Simulation summary

Compound; Symmetry; System; lab value; Functional; Remark; Result
CaTiF6; C2/m; -; -; r²SCAN; -; static ε_r 5.9
InAlSb2; P3m1; -2.25% biaxial strain in the (0001) plane; -; r²SCAN; -; (0001) out-of-plane strain 1.091 %
Hf3TaO; Pm-3m; +3% strain applied along the [110] axis; -; PET-OMat-S (machine-learned potential); -; "E(ε) − E(0) 8.500 meV/atom; uniaxial tensile stress (negative in compression) 5.157 GPa"
AuSiAs; R3m; +3% uniaxial strain along [11-20], other dimensions held; -; PET-OMAD-S (machine-learned potential); -; "E(ε) − E(0) 5.334 meV/atom; uniaxial tensile stress (negative in compression) 2.454 GPa"
HfZr3Ir4As4; P-43m; -; -; PET-OMAD-S (machine-learned potential); -; "aggregate shear-wave velocity V_S 2.063 km/s; Debye temperature (elastic) 259.5 K"
BaMg4Ga2Al; P4/mmm; -; -; PET-OMAD-S (machine-learned potential); -; lowest Γ-point phonon frequency excluding acoustic modes (imaginary reported as negative) 72.82 cm-1
Ba2GeSe4; P21/m; -; -; PBEsol; -; ΔE_f -1.37 eV/atom
Lu2RuP; Amm2; -; -; r²SCAN; -; "D(E) averaged from about 0.2 eV below to about 0.2 eV above E_F 0.480 states/eV per atom; Fermi velocity averaged over the Fermi surface 3.668 10⁵ m/s; direction-averaged Drude plasma frequency 3.105 eV; (ρλ)_avg over directions 22.12 10⁻¹⁶ Ω m²"
TlGa4AlP6; P3m1; -; -; SG4; doubtful; "orientationally averaged electronic relative permittivity ε_r,∞ 11.48; isotropically averaged refractive index n(λ → ∞) 3.388"
NbLiCu4; F-43m; -; -; PBEsol; -; "lowest Γ-point phonon frequency excluding acoustic modes (imaginary reported as negative) 89.82 cm-1; electron-phonon coupling constant λ 0.406; electron mean free path λ (300 K) 3.248 nm"
Sr2CdSb2; Cmc21; +1% strain applied along the [001] axis; -; revM11; -; calculated direct band gap 5.104 eV
In4GaP5; I-4; -3% strain applied along the [100] axis; -; r2SCAN+D3(BJ)-ATM; -; cell volume per atom 24.0 Å3/atom
BaMgS2O8; R-3; -; -; PBE0+SOC; -; calculated direct band gap 8.961 eV
AgPO3; C2/m; -; AgPO3 (P21/c): volume 13.11 Å³/atom (diffraction); r2SCAN-L; -; cell volume per atom 11.1 Å3/atom
YIn2GaN4; P-42m; -; -; PET-OMat-S (machine-learned potential); -; lowest Γ-point phonon frequency excluding acoustic modes (imaginary reported as negative) 116.7 cm-1
omega-phase Nb; -; -; Nb (Im-3m): volume 18.56 Å³/atom (diffraction); PBEsol; -; cell volume per atom 17.8 Å3/atom
Pd3SnSe5; R3; -; -; r²SCAN; -; "elastic tensor component C33 78.80 GPa; elastic tensor component C44 17.02 GPa; ν_H 0.354; isotropic aggregate V_P 3.393 km/s; aggregate shear-wave velocity V_S 1.611 km/s; Debye temperature (elastic) 197.3 K"
Li2AlGaS3Se; P1; -; -; r²SCAN; -; ΔE_f -1.30 eV/atom
post-perovskite MgGeO3; Cmcm; biaxially strained by -1% in the (010) plane; unstrained MgGeO3 (Pbca): optical gap 5.68 eV (polycrystal, 295 K, diffuse reflectance); DD-RSH-CAM; -; calculated direct band gap 6.744 eV
Al4P2BiSb; P-4m2; -; -; HSE06; -; ΔE_f -0.35 eV/atom
Zn2SnGeN4; I-4; -; -; LDA; -; CBM effective mass 0.14 m_0
In4NAs3; R3m; biaxially strained by -1.6% in the (0001) plane; -; HSE06; -; calculated bandgap 0.00 eV
NaCl-type CdS; -; biaxially strained by +1% in the (110) plane; -; HISS; -; lowest Γ-point phonon frequency excluding acoustic modes (imaginary reported as negative) 103.0 cm-1
Zr3Ti3Sn2Si; P-62m; -; -; WC; -; ΔE_f -0.67 eV/atom